Calculated properties

CoLiCs2F6 (space group No. 164) was studied in DFT-PBEsol (remark: without LO-TO splitting), where its highest optical phonon frequency at Γ equals 552 cm^-1.

Within PET-MAD-S 1.6 (machine-learned potential), CuLi7 (space group No. 65) is found to have a ΔE_f of 0.03 eV per atom.

C10H18Br2N4S2Sn (space group P-1) (+2.4% uniaxial strain along [010], other dimensions held) was studied in optB88-vdW (remark: doubtful: the cells may differ in a second way, such as a distortion that only some of them made, so their differences needn't come from the stated change), where its reciprocal of the direction-averaged inverse hole effective mass equals 4.968 m_0.

Within MACE-MPA-0 (machine-learned potential), PtMn3 (space group No. 194) is found to have a volume of 13.5 Å3/atom. In experiments on PtMn3 (Pm-3m), the volume is 14.08 Å³/atom (diffraction).

Within HSE06+BSE, ZnLi2SiS2Te2 (space group No. 5) is found to have a median of the optical transition energies of 5.352 eV.

Within HSE12s, BiCoRh2 (space group No. 139) (spin spiral with a rotation angle of 120°) is found to have a calculated VBM–CBM gap of 0.00 eV.

Within PBEsol+SOC, Pb4Fe (space group No. 124) (at the lattice parameters of FeSn4) is found to have a magnetic moment per atom of 0.22 μB/atom.

Within DFT (LDA), ZnIrFe2 (space group No. 65) (ferromagnetic alignment) is found to have a volume of 11.9 Å3/atom.